{"compound": "AlN (aluminum nitride)", "space_group": "No. 216", "system": "-1.5% isotropic strain within the (001) plane", "expt.": "AlN (F-43m): highest zone-centre phonon 646 cm⁻¹ (film, infrared spectroscopic ellipsometry)", "method": "GGA-PBEsol", "remark": "without LO-TO splitting", "highest zone-center phonon frequency [cm-1]": 675}
{"compound": "RbKLaYO₄", "space_group": "No. 10", "method": "GGA-PBEsol", "longitudinal speed of sound in a polycrystal [km/s]": 5.268, "transverse speed of sound in a polycrystal [km/s]": 2.981, "elastic Debye temperature [K]": 380.4}
{"compound": "Ga₃PAs₂", "space_group": "No. 119", "method": "PET-MAD-S 1.6+D3(BJ) (machine-learned potential)", "mean lattice thermal conductivity at 300 K [W/(m K)]": 32.12, "lattice thermal conductivity across the c axis at 300 K [W/(m K)]": 35.06, "mean lattice thermal conductivity at 300 K with a single isotope of each element [W/(m K)]": 32.76}
{"compound": "ZrV₅O₃", "space_group": "No. 157", "system": "fixed ZrAg₅O₃ cell", "method": "optB88-vdW+SOC", "largest orbital moment on one atom, in size [μB]": 0.035}
{"compound": "PbMgCd₂Zn₂Se₆", "space_group": "No. 8", "method": "GGA-PBEsol", "static dielectric constant": 12.8}
{"compound": "HfSnSSe₃", "space_group": "No. 8", "method": "GW (G₀W₀@r2SCAN)", "calculated smallest direct gap [eV]": 1.919}
{"compound": "Na₂AgCl₃", "space_group": "No. 71", "method": "PET-OMat-S+D3(BJ) (machine-learned potential)", "volume [Å³/atom]": 21.4}
{"compound": "WNb₂Si₂", "space_group": "No. 127", "method": "PET-MAD-S 1.6 (machine-learned potential)", "bulk modulus [GPa]": 195}